First-principles data

InNbO₄ in #5 was studied in MN12-SX, where its computed band gap equals 4.11 eV.
Within r2SCAN+rVV10, Ag2CoAlF7 in Imma is found to have a largest spin moment on one atom of 2.704 μB.
SmFeO₃(100) surface in #62 (10.6 Å slab) was studied in GGA-PBEsol (remark: doubtful), where its density of states within about 0.2 eV of the Fermi level equals 1.800 states/eV per atom, its spin polarisation near the Fermi level equals 27.97 % and its largest spin moment on one atom equals 5.147 μB.
Within HSE06+D3, a sheet of Sb2SSe2 in R3m (2 layers) is found to have a computed smallest direct gap of 0.763 eV. Experimentally, Sb2SSe2 (alloy, Pnma) has a band gap of 1.25 eV (nanostructure, optical absorption).
Within GGA-PBEsol, Cs₂LiAgCl₄ in #99 is found to have a median energy of the optical transitions of 9.135 eV.
Within HSE06, Hf₆Co₄SiGe₅ in #8 is found to have a computed band gap of 0.00 eV.
Within HSE06, Co₃Zn(10-10) surface in #166 (6.5 Å slab) is found to have a computed band gap of 0.00 eV.
CsInBiH in #156 was studied in GGA-PBEsol, where its lowest optical phonon at the zone centre (negative if imaginary) equals 53.26 cm⁻¹.
Within r²SCAN, a Pb substitutional on Al in InGa₂AlAs₄ in #6 (sublattice concentration 1/4) is found to have a lattice constant a of 7.150 Å, a lattice constant b of 4.124 Å, a lattice constant c of 7.157 Å, a mean distance from the doped site to its 4 nearest neighbours of 2.755 Å and a change in volume per atom of 3.000 %.
Within HISS, MnFe₂PtNi₂(110) surface in #99 (5.6 Å slab) (remark: not the ground state; doubtful: the cells may be in different spin or electronic states, so their differences needn't come from the stated change) is found to have a magnetic moment of 2.13 μB/atom.
BaSrSn2O4 in Pmm2 was studied in r2SCAN+D3(BJ), where its energy of mixing from SrSnO2 and BaSnO2 in the Pmmn structure equals 15.15 meV/atom.
Zr3C2O in C2/m was studied in r²SCAN, where its volume equals 12.8 Å³/atom.
Within r²SCAN, a neutral W-on-Ta antisite in TaNbW6 in Cmmm (32-atom cell) is found to have a density of states within about 0.4 eV of the Fermi level of 0.383 states/eV per atom.
Within HISS, a neutral Zr antisite on the Sc site in ScZrSi in #129 (24 atoms/cell) is found to have a density of states within about 0.4 eV of the Fermi level of 0.496 states/eV per atom.
Within r²SCAN, the (11-20) surface of CsPtF6 in R-3m (4.0 Å film) is found to have a density of states within about 0.2 eV of the Fermi level of 1.868 states/eV per atom.
MgY₈S₄(101) surface in #87 (11.0 Å slab) was studied in GGA-PBEsol, where its density of states within about 0.2 eV of the Fermi level equals 0.907 states/eV per atom.
As substituting for Sb in CdSb2O6 in P-31m (1 in 6) was studied in LDA (remark: doubtful: it includes the strain energy of another functional's geometry), where its substitution energy equals 0.85 eV.
Within r²SCAN, a (101)-oriented film of Zr₆C₂N (approximately 10 Å in thickness, {301}-oriented in the parent tetragonal frame, germanium in place of the outermost carbon) is found to have a work function of 4.77 eV.
Within HSE12s, a neutral Nb antisite on the Zr site in Zr₂NbSi₂ in #127 (30 atoms/cell) is found to have a density of states within about 0.4 eV of the Fermi level of 0.361 states/eV per atom.
Within r2SCAN+SOC, a Zn substitutional on Au in Sc₄Ir₂Au in #166 (sublattice concentration 1/4) is found to have a density of states within about 0.4 eV of the Fermi level of 0.538 states/eV per atom.
Ag₃Te(100) surface in #139 (10.7 Å slab) was studied in HSE06, where its computed band gap equals 0.00 eV.
CaPtO3 in P6322 was studied in SevenNet-0 (machine-learned potential), where its shear modulus (Hill average) equals 30.26 GPa, its Young's modulus (Hill average) equals 81.60 GPa, its elastic constant C11 equals 119.2 GPa, its elastic constant C12 equals 69.94 GPa, its elastic constant C13 equals 69.78 GPa and its elastic constant C33 equals 155.0 GPa.
Within GGA-PBEsol, RbCdInBr₆ in #149 is found to have a shear modulus (Hill average) of 5.04 GPa, a Young's modulus (Hill average) of 13.43 GPa, an elastic constant C11 of 28.50 GPa, an elastic constant C12 of 15.05 GPa, an elastic constant C13 of 9.85 GPa and an elastic constant C33 of 11.81 GPa.
Within HISS+SOC, AuZn(001) surface in #198 (5.0 Å slab) (remark: doubtful) is found to have a density of states within about 0.2 eV of the Fermi level of 0.329 states/eV per atom.